1. PbMoSe3Te (Pm): SevenNet-0 (machine-learned potential) (remark: doubtful: it includes the strain energy of another functional's geometry) E$_f$ -0.3 eV/atom
2. Ni$_3$Pt (P6$_3$/mmc, no. 194): PBEsol+DMFT theoretical band gap 0.0 eV
3. CaSc$_2$FeS$_6$ (R$\bar{3}$, no. 148): sX-LDA theoretical band gap 0.0 eV
4. YGaI$_2$Cl$_2$ (P$\bar{1}$, no. 2), (001) biaxial strain, ε = -2%: HSE06 hybrid DFT theoretical min. direct gap 2.413 eV, m$_h$* (harmonic average over directions) 0.722 m₀
5. MnAt$_2$ (C2/m, no. 12): r²SCAN+D3(BJ) net magnetization 0.0 μB/atom
6. CuAg$_3$Cd$_2$Ge$_2$S$_2$Te$_6$ (P1, no. 1), under 8 GPa pressure: HSE06 hybrid DFT ρ$_{calc}$ 6.941 g cm⁻³, ⟨d$_{NN}$⟩ 2.434 Å, largest Cd–ligand distance in the first coordination shell 2.896 Å, volume change -17.92 %
7. AgCu$_2$AsSe$_3$S (Cm, no. 8): HSE06 hybrid DFT theoretical min. direct gap 0.586 eV
8. Sc$_3$VN$_4$ (P2/c, no. 13): MACE-MPA-0 (machine-learned potential) B$_0$ 220 GPa
9. HfNiAgAl (F$\bar{4}$3m, no. 216): DFT-LDA E$_f$ -0.2 eV/atom
10. Ta$_2$W$_2$Ru (I4/mmm, no. 139): PET-OMat-S (machine-learned potential) G$_H$ 103.1 GPa, Young's modulus (Voigt–Reuss–Hill average) 272.6 GPa, elastic stiffness coefficient c$_{11}$ 395.9 GPa, elastic stiffness coefficient c$_{12}$ 195.2 GPa, elastic stiffness coefficient c$_{13}$ 175.3 GPa, elastic stiffness coefficient c$_{33}$ 407.5 GPa
11. ilmenite-type ZnTiO3 (R-3), +3% biaxial strain in the (0001) plane: HSE06 hybrid DFT effective mass of electrons 2.75 m₀
12. Sn$_3$Bi$_2$Se$_3$Te$_3$ (C2/m, no. 12), (010) biaxial strain, ε = +3%: MACE-MPA-0 (machine-learned potential) mean atomic volume 33 Å³ per atom
13. UAsTe (P4/nmm, no. 129): DFT (PBEsol) net magnetization 0.7 μB/atom [lab value: UAsTe (I4/mmm): saturation moment per atom = 0.43 μB (magnetization)]
14. C14H4Te12 (P-1), at 3 GPa: r²SCAN+D3(BJ) DOS near E$_F$ (about ±0.4 eV) 0.095 states/eV per atom
15. InAl5P2As4 (P3m1), -1.5% biaxial strain in the (0001) plane, other dimensions held: r2SCAN meta-GGA m$_h$* (harmonic average over directions) 0.314 m₀, median ħω of optical transitions 4.953 eV, strain energy per atom 6.370 meV atom⁻¹, half-trace of the in-plane stress tensor (compression negative) -3.053 GPa
16. Pd$_9$Ni$_2$Se (P4/mmm, no. 123), using the Pd$_9$Ni$_2$Te cell parameters: DFT (PBEsol) (remark: doubtful) net magnetization 0.3 μB/atom
17. Sr$_2$Ga$_2$O$_5$ (Immm, no. 71): r2SCAN meta-GGA E$_f$ -2.3 eV/atom
18. InAgO (Cmme, no. 67): r²SCAN+rVV10 theoretical band gap 0.0 eV
19. CdMg$_5$S$_5$Se (P3m1, no. 156): r2SCAN meta-GGA mean atomic volume 24 Å³ per atom
20. T′-La$_2$CuO$_4$: mBEEF DOS near E$_F$ (about ±0.2 eV) 0.107 states/eV per atom
21. Cd$_5$Hg$_3$Se$_6$Te$_2$ (R3m, no. 160), uniaxial strain ∥ [1$\bar{1}$00]: +0.75%: r2SCAN meta-GGA theoretical band gap 0.0 eV
22. KLi$_2$LaCl$_6$ (R3, no. 146): r2SCAN meta-GGA (remark: doubtful) m$_h$* (harmonic average over directions) 2.440 m₀
23. Rb$_2$PdH$_6$ (Fm$\bar{3}$m, no. 225): LDA+SOC Poisson's ratio (Hill) 0.313, longitudinal acoustic velocity (polycrystalline average) 2.935 km/s, polycrystalline transverse sound velocity 1.531 km/s, Debye temperature (elastic) 203.6 K
24. Ta$_2$Nb$_4$FeIr (Pm, no. 6): MACE-MPA-0 (machine-learned potential) lowest optical phonon frequency at Γ (imaginary shown as negative) 72.14 1/cm